Simulation summary

rock-salt scandium(III) nitride, (110) face, 6.4 Å thick layer / PBE / IP 3.51 eV
Ti3W3C5 (Cm), neutral Ti vacancy (site 1 of 2), 33-atom cell / PBEsol / mean outward relaxation of the nearest neighbours around the defect 0.003 Å / maximum host-atom displacement 0.070 Å
Ag2CuIn (No. 156), (11-20) face, 8.9 Å thick layer / r2SCAN / WF 4.21 eV
NaLiTaNbS6 (No. 146) / PET-OMat-S (machine-learned potential) / atomic volume 21.1 Å³ per atom
Pb2Si2Ge3C (Fmm2) / optB88-vdW / density of states within about 0.4 eV of the Fermi energy 0.334 states/eV per atom
Al2PSb (P3m1) / HSEsol / calculated band gap 0.87 eV
CuZnSe2 (No. 160), (11-20) face, 3.9 Å thick layer / PBE / density of states within about 0.2 eV of the Fermi energy 0.871 states/eV per atom
WTe2 (Pmn21), sheet, 3 layers / r2SCAN+SOC / WF 4.44 eV; vs experimental value: WTe2 (Pmn21): work function 4.9 eV ((001) face, laser ARPES)
SnSSe (No. 156), two-dimensional crystal, 4 monolayers / LDA (remark: doubtful) / electron affinity χ 5.72 eV
hcp elemental terbium, (0001) face, 5.6 Å thick layer / LDA (remark: doubtful: it includes the strain energy of another functional's geometry) / E_surf 1.05 J/m2
ZrSSe (No. 156), two-dimensional crystal, 3 monolayers / PBE+D3(BJ) / cleavage energy 0.45 J/m2
Ga3P2As (No. 156), (11-20) face, 5.8 Å thick layer / PBE / electron affinity χ 4.93 eV
InAlPAs (Pmm2) / r2SCAN / atomic volume 24.2 Å³ per atom
Pd8GeSi7 (No. 6) / PBE / density of states within about 0.4 eV of the Fermi energy 0.295 states/eV per atom
molybdenite (moly disulfide) (No. 194), V_Mo^×, 24-atom supercell, S-rich conditions / PBE+D3(BJ) / formation energy 3.91 eV
LaNi2Ge2 (I4/mmm), (100) surface, 6.2 Å film / LDA / WF 4.07 eV
Ge2SnSiO8 (Immm) / rev-vdW-DF2 / effective mass of electrons 0.26 mₑ
yttrium orthoniobate (No. 13) / PBE / calculated band gap 3.34 eV; vs experimental value: YNbO4 (C2/c): optical gap 4.1 eV (absorbance spectrum)
MoCoNiCu (I-4m2) / EAM (force field) / softest optical mode frequency at q = 0 (negative if unstable) 139.4 1/cm
NiMoP2 (No. 194), Mn_Mo, substituted fraction x = 1/8 / r2SCAN (remark: doubtful) / total magnetic moment per cell 2.056 μB
VWC (No. 31) / PBE / cell length a 2.959 Å / b-axis lattice constant 5.166 Å / c-axis length 4.619 Å / volumetric mass density 11.61 g/cm³ / mean nearest-neighbour (NN) spacing 2.047 Å / minimum interatomic distance 2.015 Å
Pt3S2Se4 (No. 12), (010) face, 3.7 Å thick layer / PBEsol / E_surf 0.69 J/m2
titanium monosulphide (No. 187), Ti_S^×, 36-atom host supercell / r2SCAN / mean outward relaxation of the nearest neighbours around the defect 0.101 Å / maximum host-atom displacement 0.193 Å
NaCl-type potassium iodide, (001) face, 14.0 Å thick layer / PBE / IP 5.73 eV; vs experimental value: KI (Fm-3m): ionisation energy 7 eV (approximate intrinsic photoelectric threshold, photoemission threshold)
In3P2Sb (Imm2) / RPBE+D3 (remark: doubtful: it includes the strain energy of another functional's geometry) / enthalpy of formation -0.18 eV/atom
YTaO4 (P21), (100) surface, 15.5 Å film / HSE06@PBE / calculated band gap 4.85 eV; vs experimental value: YTaO4 (phase not stated): optical gap 5.1 eV (undoped, absorption and luminescence spectra)
KSnAs (No. 186), (10-10) face, 7.1 Å thick layer / LDA / IP 3.34 eV
B2 YCu / r2SCAN / B0 75 GPa; vs experimental value: bulk modulus 70.1 GPa (single crystal, from measured single-crystal elastic constants)
SnGeSi4 (No. 44), (010) face, 8.0 Å film with H-terminated surfaces / HSE06@PBE / calculated band gap 1.51 eV
NiRh3Cu2Al2 (No. 42) / PET-OMat-S (machine-learned potential) / G_VRH 55.26 GPa / Young's modulus E in the Hill approximation 150.2 GPa / Γ-point frequency of the computational cell's topmost phonon branch 380.2 1/cm / Ni2CuAl–Rh2CuAl mixing energy (Pmm2 endmembers as reference) 13.83 meV/atom / Hill-averaged Poisson ratio 0.359 / polycrystalline longitudinal elastic wave velocity vl 5.372 km/s
Sn3PtSe2S6 (No. 166) / HSE06@PBE / calculated band gap 1.18 eV
NaBi3 (No. 194), (0001) face, 5.6 Å thick layer / PBEsol / WF 3.63 eV